First-principles data

Formula; Space group; Case; Functional; Result; measured
GaAlNAs; P3m1; -; RPBE; density of states within about 0.2 eV of the Fermi energy 0.138 states/eV per atom; -
Pd6GeSi2; P-62m; +3% biaxial strain in the (0001) plane; MACE-MPA-0 (machine-learned potential); "E_strained − E_unstrained 6.806 meV/atom; mean biaxial stress (tension positive) 2.275 GPa"; -
w-boron nitride; -; (0001) in-plane biaxial strain of +3%, no out-of-plane cell relaxation; LDA; "E_strained − E_unstrained 34.06 meV/atom; mean biaxial stress (tension positive) 29.54 GPa"; -
ZnTiMoO6; Cm; -; PBEsol; calculated minimum direct energy gap 2.030 eV; -
ZrTi2O; Cmmm; under +1.8% shear between [001] and [100]; PBE; "density of states within about 0.2 eV of the Fermi energy 0.725 states/eV per atom; E_strained − E_unstrained 0.828 meV/atom; shear stress component 0.916 GPa"; -
cubic rubidium zinc fluoride; -; under +0.75% shear between [110] and [001]; SevenNet-0 (machine-learned potential); "E_strained − E_unstrained 0.085 meV/atom; shear stress component 0.247 GPa"; -
SrRuO3 (SRO); I4/mcm; -; MACE-MPA-0 (machine-learned potential); V/N 12.6 Å3/atom; SrRuO3 (Pnma): volume 12.08 Å³/atom (diffraction)
hexagonal manganese(II) telluride; -; -3% uniaxial strain parallel to [0001]; PBE; V/N 23.2 Å3/atom; unstrained MnTe (P63/mmc): volume 25.70 Å³/atom (300 K, diffraction)